DFT results

According to HSE06, ThSr₂O₄ (space group Pbam, No. 55) has a calculated direct band gap of 4.99 eV. According to r²SCAN+U, with HSE06's ε∞, KGe₂V₃O₉ (space group P6₃/mmc, No. 194) has a total (electronic + ionic) dielectric constant of 9.2. At the derived from perturbation theory for the dielectric response (r²SCAN) level, BaSbTe3 (space group P212121) shows a largest principal refractive index of 4.68 and a mean Born dynamical charge on Sb of 4.87 e. At the r2SCAN level, GaHf₃C₂ (space group P6₃/mmc, No. 194) shows a r2SCAN resistivity of a square wire of width 8 nm at 300 K of 29.2 μΩ cm. According to r2SCAN, CdAg₂SiS₄ (space group Pc, No. 7) has an ε∞ (r2SCAN) of 5.82. At the r²SCANh level, Sn₂CdBeP₄ (space group I4̄, No. 82) shows an optical dielectric constant of 9.60, a lowest optical phonon frequency ω_opt(Γ) of 84 cm^-1 and a highest phonon frequency at Γ with the non-analytical term correction of 534 cm^-1. According to r2SCAN, the (011) surface of Y3CuO (space group Cmcm) has a surface energy per unit area of 1.20 J/m2. When ScVO4 (I41/amd) is measured, the bulk modulus is 178 GPa (zircon, 300 K, high-pressure powder XRD). According to r2SCAN, zircon-type ScVO4 (space group I41/amd) has a bulk modulus B0 of 165 GPa. According to isotropic Eliashberg theory in r²SCAN, Y3Pd20P6 (space group Fm-3m) has a superconducting transition temperature from isotropic Eliashberg theory of 1.0 K. At the r2SCAN level, CdCu₂Tb₂ (space group Cmmm, No. 65) shows a cell volume per atom of 21.2 A^3/atom. At the r2SCAN level, GaAg₅ (space group C2/m, No. 12) shows a formation energy per atom of 0.00 eV per atom. At the r²SCAN+rVV10 level, Ag₄Na₃Sb₄(114) (space group Immm, No. 71) shows a surface energy per unit area of 0.61 J/m2. At the r2SCAN level, BeNi₃Sc₂ (space group R3̄m, No. 166) shows a cell volume per atom of 13.1 A^3/atom. According to r2SCAN, In₄RhMg (space group I4/mcm, No. 140) has an elastic shear modulus of 20 GPa and a Young's modulus of elasticity of 55 GPa. As measured, Bi2LaO4Cl (P21/c) has a band gap of 2.79 eV (powder, optical absorption edge). At the HSE06 level, Bi₂LaO₄Cl (space group P4/mmm, No. 123) shows a calculated direct band gap of 2.84 eV, a mass density of 7.63 g cm⁻³ and a decomposition energy ΔEd (compound minus competing phases) of -32 meV/atom. At the a calculation of effective masses (r²SCAN on HSE06's structure, without spin-orbit coupling) level, BaSr2Nb2O8 (space group R-3m) shows a m*_DOS,e of 0.48 mₑ, a hole density-of-states effective mass of 4.39 mₑ, an average hole effective mass of 2.14 mₑ, a closest approach in energy of the next band to the lowest conduction band in the vicinity of the CBM of 0.35 eV, a m*e along the lightest axis of 0.41 mₑ and a heaviest principal electron mass of 0.70 mₑ.